Computed values

* rocksalt quicklime: PBEsol+D3(BJ) V/N 13.2 A^3/atom; vs lab value: volume 13.95 Å³/atom (298 K, diffraction)
* cubic Ag$_{2}$LaY (Fm$\bar{3}$m): PET-OMat-S (machine-learned potential) V/N 26.3 A^3/atom
* Ti6SnGeN2 (C2/m), 2 + 2 superlattice: HSE06 V/N 13.9 A^3/atom
* ZrTiSe4 (C2/m): rVV10 V/N 24.3 A^3/atom; vs lab value: ZrTiSe4 (P2/m): volume 23.13 Å³/atom (diffraction)
* monoclinic Ag$_{2}$CdGaInZn (Pm), superlattice, 1/1 stacking: MACE-MPA-0 (machine-learned potential) (remark: doubtful: it relaxed to a cell whose proportions differ from the given one's by over 8%) V/N 19.6 A^3/atom
* HfTiZr2Ta4Ge4 (P4mm), 1 + 1 superlattice: r²SCAN V/N 18.2 A^3/atom
* Cs2LuScTe4 (R-3m), 2 + 2 superlattice: r²SCAN V/N 37.3 A^3/atom
* orthorhombic MnNiSi: r²SCAN V/N 12.0 A^3/atom
* trigonal CuNi$_{2}$ (P$\bar{3}$m1): EAM (force field) V/N 11.2 A^3/atom
* hexagonal manganese selenide (P6$_{3}$/mmc): r²SCAN (remark: not the ground state; doubtful: it relaxed to a cell whose proportions differ from the given one's by over 8%) V/N 20.8 A^3/atom; vs lab value: MnSe (P63mc): volume 24.70 Å³/atom (diffraction)
* monoclinic F$_{2}$SSc$_{2}$Se (P2$_{1}$/m), superlattice, 2/2 stacking: HSE06 V/N 14.4 A^3/atom
* ZrTiMo2Mg2C2 (P3m1), 2 + 2 superlattice: PET-OMat-S (machine-learned potential) V/N 15.6 A^3/atom
* hexagonal PbZr$_{3}$ (P6$_{3}$/mmc): PET-OMat-S (machine-learned potential) V/N 23.0 A^3/atom
* V2RuPt (Pmmm), 2 + 2 superlattice: PBEsol V/N 13.5 A^3/atom
* Ti8VMo (P4/n), 2 + 2 superlattice: r²SCAN V/N 16.7 A^3/atom
* hexagonal AgCuO$_{4}$Y$_{2}$ (P$\bar{6}$m2), superlattice, 1/1 stacking: HSE06 V/N 15.9 A^3/atom
* sphalerite zinc selenide: PBEsol V/N 22.4 A^3/atom; vs lab value: volume 22.55 Å³/atom (diffraction)
* orthorhombic Al$_{2}$IrLu (Cmcm): MACE-MPA-0 (machine-learned potential) V/N 18.2 A^3/atom
* trigonal PbSnTi$_{6}$ (P$\bar{3}$), superlattice, 3/3 stacking: r²SCAN V/N 18.1 A^3/atom
* rhombohedral Eu$_{2}$Ir$_{3}$Pt (R$\bar{3}$m): SevenNet-0 (machine-learned potential) V/N 19.1 A^3/atom
* trigonal AgAl$_{2}$LaPt$_{2}$ (P$\bar{3}$m1): PBEsol V/N 18.9 A^3/atom
* hexagonal yttrium disilicide (P6/mmm): LDA V/N 18.1 A^3/atom; vs lab value: volume 17.71 Å³/atom (diffraction)
* ZrTaNbMoS8 (Pm), 2 + 2 superlattice: r2SCAN+D3(BJ) V/N 19.8 A^3/atom
* rhombohedral AlAuCuSc$_{4}$Zn (R$\bar{3}$m), superlattice, 2/2 stacking: r²SCAN V/N 18.7 A^3/atom